Calculated properties

nickel indium tin antimonide (Ni$_{6}$In$_{2}$SnSb) (Pmm2) by r2SCAN -> ΔH$_{f}$ -0.12 eV/atom
Bi3InS6 (R-3m), R-3m order with 17% unlike pairs by rev-vdW-DF2 -> ΔH$_{f}$ -0.51 eV/atom
Rb$_{2}$Si$_{2}$Se$_{5}$ (C2/c) by r2SCAN -> volume 32.8 Å³/atom
hafnium dioxide (Pbcn), +1.5% [001] uniaxial strain by WC -> calculated E$_{g}$ (direct) 4.679 eV [observed: unstrained HfO2 (monoclinic, P21/c): smallest direct gap = 5.61 eV (powder, 300 K, diffuse reflectance)]
Sr$_{2}$GaSiP (P2$_{1}$/m) by r2SCAN -> average distance from the P site to its first coordination shell 2.286 angstrom
cuprous nitride (Pm$\bar{3}$m) by M06 -> calculated E$_{g}$ 1.89 eV [observed: optical gap = 1.92 eV (anti-ReO3, UV-vis absorption)]
germanium(IV) bromide (I$\bar{4}$2m), at 6 gigapascals by HSE06+D3 (remark: doubtful) -> directionally averaged hole effective mass (harmonic mean) 0.689 mₑ
chromium gallium carbide (Cr$_{5}$Ga$_{2}$C$_{3}$) (R$\bar{3}$m) by PBEsol -> ΔH$_{f}$ -0.16 eV/atom